Crystal	Space group	System	observed	Theory	Remark	Result
La3ScS4	Cmmm	on the lattice of La3YS4	-	HSE06 hybrid DFT	-	DOS near E$_F$ (about ±0.2 eV) 0.471 states/eV per atom
Ga$_2$AlP$_2$As	#8	-	-	DFT (PBEsol)	-	cell volume per atom 21.0 Å³ per atom
GaAl$_2$N$_3$	#164	-	-	DFT (PBEsol)	doubtful: two programs disagree under PBEsol	lattice thermal conductivity perpendicular to the c axis at 300 K 20.90 W/(m·K)
MgCd$_3$S$_2$Se$_2$	#166	-	-	SOGGA	-	theoretical band gap E$_g$ 0.00 eV
CsLiSnBr$_4$Cl$_2$	#5	(001)-plane biaxial strain: -1%	-	r2SCAN meta-GGA	-	lowest zone-center optical phonon frequency (negative if imaginary) 28.01 1/cm
Zr$_4$Pt$_4$PbGeSn$_2$	#8	-	-	DFT (PBEsol)	-	longitudinal sound velocity v$_l$ (polycrystalline) 4.606 km/s; v$_t$ (polycrystal) 2.432 km/s; Debye temperature from elastic constants 293.7 K
Sn$_4$S$_2$Se$_5$Te	#156	-	-	optB88-vdW	-	cell volume per atom 27.5 Å³ per atom
BaAl2O4	C2	-	BaAl2O4 (P6322): volume 14.88 Å³/atom (diffraction)	r2SCAN meta-GGA	doubtful	cell volume per atom 14.9 Å³ per atom
KAsF$_6$	#148	-	-	r2SCAN meta-GGA	-	lowest zone-center optical phonon frequency (negative if imaginary) 63.40 1/cm; mean high-frequency relative permittivity 1.965; n$_∞$ (orientational average) 1.402; birefringence (n$_e$ − n$_o$) 0.012
Ca$_2$Au$_2$AsP	#156	+5.4% [0001]/[11$\bar{2}$0] shear strain	-	DFT (PBEsol)	-	energy relative to the unstrained structure 5.392 meV atom⁻¹; shear stress 1.525 GPa
Mo$_3$Co	#223	-	-	LDA (VWN)	-	DOS near E$_F$ (about ±0.2 eV) 1.291 states/eV per atom; degree of spin polarisation around E$_F$ -23.71 %; maximum spin magnetic moment on a single atom 0.766 μ_B
K$_6$B$_2$Sb$_3$As	#1	-	-	r2SCAN meta-GGA	-	ΔH$_f$ -0.37 eV atom⁻¹
HgHfCl$_6$	#148	-	-	DFT-LDA	doubtful: it includes the strain energy of another functional's geometry	ΔH$_f$ -1.52 eV atom⁻¹
Zn$_4$Se$_3$Te	#160	-	-	DFT-LDA	-	electron effective mass 0.08 m0
PdSb2	Pnnm	-	-	r2SCAN meta-GGA	-	ΔH$_f$ -0.35 eV atom⁻¹
KLiCu$_2$Br$_4$	#23	-	-	optB88-vdW	-	cell volume per atom 27.2 Å³ per atom